First-principles data

Within PBEsol, In2GaAlN4 in Cm (+0.75% uniaxial strain along [100]) is found to have a mean electron mass of 0.08 electron masses.
Within PBEsol, SbGa3P4 in R3m, rhombohedral is found to have an energy of formation of -0.1 eV per atom.
Within PBEsol, HfWTi3C5 in R3m (-1% biaxial strain in the (0001) plane) is found to have a volume of 10 Å³ per atom.
Within RPBE, MgCo2O3 in P3m1 (at 16 GPa) is found to have a largest spin moment on one atom of 2.129 μB.
Within LDA, Ti2Ta in P3m1 is found to have an energy of formation of 0.1 eV per atom.
Within GFN1-xTB (tight binding), tantalum tungsten molybdenum selenide (TaWMo2Se8) in P-6m2, hexagonal (remark: without LO-TO splitting) is found to have a top optical phonon of 300 cm⁻¹.
Within PBEsol, intermetallic LiPbAlBi2 in Pmmm, orthorhombic (+3.6% biaxial strain in the (001) plane) (remark: doubtful: the k-mesh, or the interpolation on it, may be too coarse) is found to have a density of states within about 0.2 eV of the Fermi level of 0.568 states/eV per atom.
Within vdW-DF-C09, FeMoPSb in Pm, monoclinic (remark: doubtful) is found to have a volume of 16 Å³ per atom.
Within GW (G0W0@LDA), ordered Cs0.5Li1.5S in P-3m1, trigonal (+2% biaxial strain in the (0001) plane, other dimensions held) is found to have a theoretical band gap of 4.4 eV.
Within PBE, a sheet of MoSSe is found to have an electron affinity of 4.0 eV.
TiNi2Al in Fm-3m was studied in PBEsol, where its density of states within about 0.2 eV of the Fermi level equals 0.849 states/eV per atom and its mean Fermi velocity equals 2.917 10⁵ m/s.
Within SevenNet-l3i5 (machine-learned potential), tetrataenite (NiFe) (at 15 GPa) is found to have a volume of 10 Å³ per atom. Measurements on NiFe (P4/mmm) at ambient pressure find a volume of 11.49 Å³/atom (diffraction).